DFT results

HfTi2VO8 (hafnium titanium vanadium oxide) [Cm] by DFT-r2SCAN => total magnetic moment per atom 0.08 Bohr magnetons per atom
L12 Pd3Fe [Pm-3m] by DFT (LDA) => total magnetic moment per atom 1.07 Bohr magnetons per atom [experiment: saturation moment per atom = 1.1 μB (Cu3Au type, atomically ordered, low temperature)]
CuAl2-type iron distannide(1 0 1) slab, t_film = 6.1 Å by DFT (LDA) (remark: not the ground state) => total magnetic moment per atom 0.60 Bohr magnetons per atom
VNbC2 (vanadium niobium carbide) [P-6m2] by DFT-r2SCAN => total magnetic moment per atom 0.32 Bohr magnetons per atom
FeCo2 intermetallic, (0001) surface slab, around 12 Å thick, {111} surface in the parent cubic setting, substitutional Pt on the outermost Co sites by rSCAN => total magnetic moment per atom 1.66 Bohr magnetons per atom
CrNb2CN2(0 1 0) slab [Imm2], t_film = 4.3 Å by DFT (LDA) => total magnetic moment per atom 0.35 Bohr magnetons per atom
Fe3CoB2 (iron cobalt boride) [Fmm2], (1 1 0) slab, t_film = 5.4 Å by DFT-r2SCAN => total magnetic moment per atom 1.48 Bohr magnetons per atom
orthorhombic gadolinium scandate(0 0 1) slab, t_film = 8.2 Å by DFT-r2SCAN => total magnetic moment per atom 1.40 Bohr magnetons per atom
FeCoB (iron cobalt boride) [Pbcm], (0 1 0) slab, t_film = 7.5 Å by DFT-PBE => total magnetic moment per atom 1.06 Bohr magnetons per atom
Mn2CdSi (manganese cadmium silicide) [P4/mmm] by DFT-PBE => total magnetic moment per atom 1.13 Bohr magnetons per atom
VNbO4 [P-421m] by DFT (LDA) => total magnetic moment per atom 0.33 Bohr magnetons per atom
cobalt(0 0 1) slab [Fd-3m], t_film = 6.0 Å by DFT-PBE => total magnetic moment per atom 1.79 Bohr magnetons per atom
VSn2S3Se3 [Cm], isolated sheet, 2 ML by r2SCAN+rVV10 => total magnetic moment per atom 0.11 Bohr magnetons per atom
Ca2TiMn2O8 (calcium titanium manganese oxide) [C2/m] by DFT-HSE06 => total magnetic moment per atom 0.46 Bohr magnetons per atom
Sr2HfRuO6 (strontium hafnium ruthenium oxide) [I4/m], (1 0 0) slab, t_film = 5.7 Å by DFT-PBE => total magnetic moment per atom 0.20 Bohr magnetons per atom
rutile vanadium dioxide [P42/mnm] by DFT-PBEsol => total magnetic moment per atom 0.33 Bohr magnetons per atom
hexagonal close-packed nickel by DFT-PBEsol => total magnetic moment per atom 0.64 Bohr magnetons per atom [experiment: Ni (Fm-3m): saturation moment per atom = 0.6 μB (bulk)]
PtCrSb2 (platinum chromium antimonide), (10-10) surface slab, thickness t ≈ 7 Å by AM05 => total magnetic moment per atom 0.80 Bohr magnetons per atom
MnNbSi2 [P21], (001) surface, 14.3 Å film by DFT-PBEsol => total magnetic moment per atom 0.05 Bohr magnetons per atom
MnCrFe8B4Si2 [I4/m] by DFT-PBE => total magnetic moment per atom 0.88 Bohr magnetons per atom
Fe6PtSi (iron platinum silicide) [P4/mmm] by DFT-PBE => total magnetic moment per atom 1.80 Bohr magnetons per atom
titanium dioxide, (110) surface slab, roughly 10 Å in thickness, outermost O sites occupied by S by DFT (LDA) => total magnetic moment per atom 0.01 Bohr magnetons per atom
Co3NiAg4Cu8 [P3m1] by DFT (LDA) => total magnetic moment per atom 0.32 Bohr magnetons per atom
Fe5Ni intermetallic [Cmmm], (0 1 0) slab, t_film = 18.1 Å by DFT (LDA) => total magnetic moment per atom 2.19 Bohr magnetons per atom
Hf2ZrMoSe4Te4, isolated sheet by DFT-HSE06 (remark: doubtful) => total magnetic moment per atom 0.04 Bohr magnetons per atom
FeCoPt2 intermetallic [Pmmm], (1 1 0) slab, t_film = 6.5 Å by BLYP => total magnetic moment per atom 1.43 Bohr magnetons per atom
NiFe intermetallic, (110) surface slab, around 9 Å thick, {100} surface in the parent cubic setting, substitutional Ru on the outermost Fe sites by DFT-PBE => total magnetic moment per atom 1.45 Bohr magnetons per atom
SmCd intermetallic [Pm-3m] by WC => total magnetic moment per atom 3.01 Bohr magnetons per atom [experiment: saturation moment per atom = 0.025 μB (polycrystal, 77 K, magnetization)]
CoCu intermetallic [P-6m2], (11-20) slab, t_film = 6.1 Å by DFT-PBEsol => total magnetic moment per atom 0.86 Bohr magnetons per atom
chromium niobate(1 0 0) slab [I-4m2], t_film = 7.7 Å by DFT-HSE06 => total magnetic moment per atom 0.50 Bohr magnetons per atom
manganese antimonide, (10-10) surface slab, roughly 10 Å in thickness, outermost Sb sites occupied by P by DFT-PBEsol => total magnetic moment per atom 1.51 Bohr magnetons per atom
Co3Ge2 (cobalt germanide) [P-6m2], (11-20) slab, t_film = 3.9 Å by DFT-PBE => total magnetic moment per atom 0.60 Bohr magnetons per atom